DFT results

compound; space group; system; method; remark; result; measured
monoclinic C8H4I2O2; C2/c, no. 15; -; rVV10; without LO-TO splitting; highest optical phonon frequency at Γ 3202 cm^-1; -
ThCr2Si2-type NpFe2Ge2; -; -; PBEsol+SOC; doubtful; computed bandgap energy 0.00 eV; -
trigonal Na2BePbP2; P3m1, no. 156; -; PET-OMAD-S (machine-learned potential); -; V/N 21.4 Å3/atom; -
orthorhombic Nb4Ni3Rh; Pmmm, no. 47; -; GGA-PBEsol; -; computed bandgap energy 0.00 eV; -
KCl2; Fm-3m; -; RPA@r2SCAN; -; energy per atom referenced to the C2/m structure 370.4 meV per atom; -
trigonal TiMoReS6; P3m1, no. 156; -; r2SCAN+rVV10; doubtful; spin polarisation of the electronic states near the Fermi level 38.40 %; -
cubic ZrFeCoGa; F-43m, no. 216; -; GGA-PBEsol; without LO-TO splitting; highest optical phonon frequency at Γ 247 cm^-1; -
tetragonal SrMg2Ir4Si4; I-42m, no. 121; -2% uniaxial strain along [100]; GGA-PBEsol; -; "near-Fermi-level density of states (DOS, window half-width ≈ 0.4 eV) 0.384 states/eV per atom; strain energy per atom 3.916 meV per atom; uniaxial stress (tension positive) -3.522 GPa"; -
triclinic C20H14N4; P-1, no. 2; at 6 GPa; r2SCAN+D3(BJ); -; V/N 7.7 Å3/atom; C20H14N4 (P-1) at ambient pressure: volume = 10.10 Å³/atom (150 K, diffraction)
monoclinic Co2Pt2Ni3; Cm, no. 8; -; HSE; -; "near-Fermi-level density of states (DOS, window half-width ≈ 0.2 eV) 0.295 states/eV per atom; spin polarisation of the electronic states near the Fermi level -13.66 %; largest local spin magnetic moment μ_spin 2.385 Bohr magnetons"; -
triclinic C7H7ClO4; P-1, no. 2; at 0.5 GPa; r2SCAN+D3(BJ); without LO-TO splitting; highest optical phonon frequency at Γ 3609 cm^-1; -
hexagonal Ti2S; P6_3/mmc, no. 194; -; LDA; -; ΔEf -1.24 eV/atom; -